1. Sn3GeTe4 (Pm): hybrid DFT (HSE06) calculated bandgap 0.50 eV
2. PbSn2Ta9 (C2/m), -2.4% biaxial strain in the (100) plane: PET-OMAD-S (machine-learned potential) cell volume per atom 18.2 Å³ per atom
3. Ga4N2PAs (R3m), on the lattice of Al4N2PAs: MACE-MPA-0 (machine-learned potential) (remark: without LO-TO splitting) top zone-centre optical mode 466 cm^-1
4. Mg2SbN3 (Cmc21), on the lattice of Mg2AsN3: r²SCAN+SOC calculated lowest direct band-gap energy E_dir 2.380 eV
5. InGaSe2 (R-3m): HSE03 calculated bandgap 0.00 eV
6. TaNbCo3Cu (R3m): hybrid DFT (HSE06) N(E) within ~0.2 eV of E_F 0.429 states/eV per atom
7. HfZn2O4 (Imma): SevenNet-l3i5+D3(BJ) (machine-learned potential) ΔH_f -2.30 eV per atom
8. Zn2LuSrSi2 (P-3m1): DFT (r2SCAN) ΔH_f -0.56 eV per atom
9. Sc2CuIn (P4/mmm): PET-MAD-S 1.6 (machine-learned potential) ΔH_f -0.42 eV per atom
10. AlGa2P3 (Cmc21): DFT-PBEsol lowest zone-centre optic mode frequency (negative when imaginary) 79.23 cm^-1, Tr(κ_L)/3 at 300 K 47.09 W/(m K), orientation-averaged phonon thermal conductivity at 300 K for isotopically pure material 47.97 W/(m K)
11. In3PAsSb (P3m1): TASK calculated bandgap 0.00 eV
12. ZrCu2P2 (P-3m1): DFT (LDA) (remark: without LO-TO splitting) top zone-centre optical mode 363 cm^-1
13. TiAg2CdS4 (I-4): OFR2 average electron effective mass 0.79 mₑ
14. Cd2Hg2ZnSe5 (Cm), +1.5% biaxial strain in the (001) plane: DFT-PBEsol lowest zone-centre optic mode frequency (negative when imaginary) 24.39 cm^-1
15. ZnCd2CaTe4 (R3m): HISS (remark: doubtful: the cell is unstable against strain in DFT) Hill-averaged shear modulus G_H 6.68 GPa, modulus of elasticity (Hill average) 18.96 GPa, C11 56.41 GPa, C12 29.35 GPa, C13 26.31 GPa, C33 72.25 GPa
16. SnHfO4 (Cmmm), -2.25% biaxial strain in the (100) plane: BEEF-vdW calculated lowest direct band-gap energy E_dir 2.452 eV
17. davemaoite (CaSiO3) (Pm-3m), +4.5% biaxial strain in the (110) plane: hybrid DFT (HSE06) calculated lowest direct band-gap energy E_dir 5.393 eV, E(ε) − E(0) 58.70 meV/atom, average of the two in-plane principal stresses (tension taken as positive) 21.25 GPa
18. HgPb2SSe2 (P3m1), on the lattice of Cd2HgSSe2: hybrid DFT (HSE06) (remark: doubtful: a control may not isolate what it is meant to, or may not be quite as described) calculated lowest direct band-gap energy E_dir 0.933 eV
19. 1T-HfSe2, -2.4% biaxial strain in the (0001) plane: r²SCAN+D3(BJ) calculated lowest direct band-gap energy E_dir 1.627 eV [observed: unstrained HfSe2 (1T, P-3m1): smallest direct gap = 2.02 eV (reflectivity)]
20. AlInPAs (Cm): PET-OMat-S (machine-learned potential) ΔH_f -0.38 eV per atom
21. CoMgGe (P4/nmm), +1.5% biaxial strain in the (001) plane: DFT-PBEsol (remark: without LO-TO splitting) top zone-centre optical mode 289 cm^-1
22. NiMo (Pmma), +6.75% shear strain between [001] and [100]: DFT (LDA) N(E) within ~0.2 eV of E_F 0.915 states/eV per atom, mean Fermi velocity ⟨v_F⟩ 3.190 10⁵ m/s
23. cubic perovskite TlMgF3: AFQMC atomization energy per atom 4.338 eV per atom
24. PtCs2P2 (Cmcm): hybrid DFT (HSE06) (remark: doubtful) m_h* (harmonic average over directions) 1.114 mₑ